{"compound": "W2Fe3P", "space_group": "P63/mmc, #194", "method": "DFT-PBEsol", "atomic volume [A^3/atom]": 11.7}
{"compound": "Li2ZrTeO6", "space_group": "R3", "method": "r2SCAN+rVV10", "atomic volume [A^3/atom]": 10.6, "experiment": "volume = 10.69 Å³/atom (diffraction)"}
{"compound": "Ba2TeF2", "space_group": "I4/mmm, #139", "method": "DFT (r2SCAN)", "atomic volume [A^3/atom]": 26.9}
{"compound": "Cu4Al", "space_group": "P213, #198", "method": "DFT (r2SCAN)", "atomic volume [A^3/atom]": 12.2}
{"compound": "Ba3Al3Si2", "space_group": "P63/mmc, #194", "method": "DFT (r2SCAN)", "atomic volume [A^3/atom]": 26.8}
{"compound": "ScHfN", "space_group": "P-6m2", "method": "DFT (r2SCAN)", "atomic volume [A^3/atom]": 15.4}
{"compound": "Sc4AsSe3", "space_group": "I4/mmm", "method": "DFT (r2SCAN)", "atomic volume [A^3/atom]": 20.4}
{"compound": "ZnGa10O16", "space_group": "R3m, #160", "method": "DFT (r2SCAN)", "atomic volume [A^3/atom]": 10.4}
{"compound": "BaZr4S8", "space_group": "R-3m", "method": "DFT (r2SCAN)", "atomic volume [A^3/atom]": 27.1}
{"compound": "ZnNiSi2O6", "space_group": "C2/c", "method": "DFT (r2SCAN)", "atomic volume [A^3/atom]": 10.7}
{"compound": "Ba2ZnIn7", "space_group": "P4mm, #99", "method": "r2SCAN+rVV10", "atomic volume [A^3/atom]": 28.1}
{"compound": "Zr3WN6", "space_group": "I213", "method": "DFT (r2SCAN)", "atomic volume [A^3/atom]": 12.5}
{"compound": "In3Se2S2", "space_group": "C2/m, #12", "method": "r2SCAN+rVV10", "atomic volume [A^3/atom]": 23.5}
{"compound": "SrSiN2", "space_group": "P21/c", "method": "DFT (r2SCAN)", "atomic volume [A^3/atom]": 13.8, "experiment": "volume = 13.81 Å³/atom (diffraction)"}
{"compound": "Co2Se2ICl", "space_group": "Pmm2, #25", "method": "r2SCAN+rVV10", "atomic volume [A^3/atom]": 21.4}
{"compound": "Co2Al2Ge", "space_group": "P-3m1, #164", "method": "DFT (r2SCAN)", "atomic volume [A^3/atom]": 13.2}
{"compound": "Mn3Zn11", "space_group": "Immm, #71", "method": "DFT (r2SCAN)", "atomic volume [A^3/atom]": 14.7}
{"compound": "Ca2HfN2", "space_group": "P-3m1, #164", "method": "r2SCAN+rVV10", "atomic volume [A^3/atom]": 16.8}
{"compound": "Cu2BeSiTe4", "space_group": "I-42m", "method": "DFT (r2SCAN)", "atomic volume [A^3/atom]": 25.1}
{"compound": "Mg4PdGa2", "space_group": "Cmmm, #65", "method": "DFT (r2SCAN)", "atomic volume [A^3/atom]": 18.7}
{"compound": "ZrGeSb", "space_group": "P4/nmm, #129", "method": "r2SCAN+D4", "atomic volume [A^3/atom]": 21.0}
{"compound": "rock salt HgPo", "method": "DFT (r2SCAN)", "atomic volume [A^3/atom]": 30.6, "experiment": "volume = 30.52 Å³/atom (diffraction)"}
{"compound": "RbGd2CuSe4", "space_group": "Cmcm, #63", "method": "DFT (r2SCAN)", "atomic volume [A^3/atom]": 26.9, "experiment": "volume = 26.63 Å³/atom (diffraction)"}
{"compound": "Sc4GaS3", "space_group": "P63/mmc, #194", "method": "DFT (r2SCAN)", "atomic volume [A^3/atom]": 18.6}